formula & symmetry & measured & functional & result \\
\hline
A15 Nb$_3$Te & - & - & PBEsol & bulk modulus B 184 GPa \\
ordered Ta$_{0.5}$Nb$_{0.5}$O$_2$ & #12 & - & HSE06 & calculated lowest direct bandgap 1.23 eV; calculated E$_g$^SOC 0.93 eV; ρ 6.94 g/cm3; energy above the convex hull of competing phases 60 meV atom⁻¹ \\
Mo11 Ru1 Si24 & #1 & - & r2SCAN & bulk modulus B 219 GPa \\
CrPd5PtTe2 & I4mm & - & r2SCAN & ρ 10.45 g/cm3; energy above the convex hull of competing phases 123 meV atom⁻¹; cohesion energy 4.02 eV per atom; DOS at the Fermi level 0.77 per eV per atom \\
(10$\bar{1}$0)-oriented hcp Tm surface & - & - & r2SCAN & surface formation energy 1.1 J m-2 \\
Ba1 La2 Mg1 O5 & #71 & - & r2SCAN+rVV10 & ΔH$_f$ -3.4 eV per atom \\
(001)-oriented Ca1 Ge1 Li2 O4 surface & #121 & - & r2SCAN & χ (semilocal DFT) 0.23 eV; semi-local DFT ionization potential (IP) 5.35 eV \\
O17 Pb15 Ti1 & #25 & - & r2SCAN+rVV10 & elastic shear modulus 22 GPa; Young's modulus (Y) 55 GPa \\
La4SiO2 & R-3m & - & r2SCAN & ρ 6.04 g/cm3; energy above the convex hull of competing phases 240 meV atom⁻¹; cohesion energy 5.50 eV per atom; DOS at the Fermi level 0.43 per eV per atom \\
Hf1 O2 & #29 & - & a fit to the RPA's screening (on r2SCAN's bands) & screening wavenumber 1.52 Å⁻¹ \\
orthorhombic perovskite SrHfO$_3$ & #62 & SrHfO3 (Pnma): band gap = 6.1 eV (film, spectroscopic ellipsometry) & HSE06 & calculated lowest direct bandgap 5.86 eV; calculated E$_g$^SOC 5.76 eV \\
Hf2 N4 Zr1 & #122 & - & r2SCAN & ρ 10.98 g/cm3; energy above the convex hull of competing phases 83 meV atom⁻¹; cohesion energy 7.14 eV per atom \\
Mn1 O4 Pd1 & #14 & - & r2SCAN & ρ 6.36 g/cm3; energy above the convex hull of competing phases 22 meV atom⁻¹; cohesion energy 4.32 eV per atom \\
(210)-oriented Ge2 W1 surface & #62 & - & RPBE & surface formation energy 1.5 J m-2 \\
gamma''-NbNi$_3$ & #139 & - & r2SCAN & ρ 9.26 g/cm3; energy above the convex hull of competing phases 7 meV atom⁻¹; cohesion energy 5.37 eV per atom; DOS at the Fermi level 0.38 per eV per atom \\
Ag2 Hg1 S3 Si1 Te1 & #8 & - & HSE06+D3 & calculated VBM–CBM gap 1.2 eV \\